Calculated properties

rSCAN predicts that Cr2AlNbSe6 in R3 has a net magnetic moment μ of 0.40 μB/atom.
GGA-PBEsol predicts that L12 Ni3Fe in Pm-3m has a net magnetic moment μ of 1.16 μB/atom. Measurements on it find a saturation moment per atom of 1.183 μB (magnetic induction).